AM05 gives cubic SrHfO3 (Pm-3m) (remark: without LO-TO splitting) a highest zone-center phonon of 592 cm⁻¹.
PBE gives As2 Mg2 Sr1 (No. 164) (on the lattice of CaMg2As2) (remark: without LO-TO splitting) a highest zone-center phonon of 282 cm⁻¹.
SevenNet-l3i5 (machine-learned potential) predicts that C3 Ge1 Ru4 (No. 160) (remark: without LO-TO splitting) has a highest zone-center phonon of 654 cm⁻¹.
SevenNet-l3i5+D3(BJ) (machine-learned potential) gives InN (indium nitride) (+1% biaxial strain in the (11-20) plane, other dimensions held) (remark: without LO-TO splitting) a highest zone-center phonon of 553 cm⁻¹. In experiments on InN (F-43m), the highest zone-centre phonon is 457 cm⁻¹ (film, Raman scattering).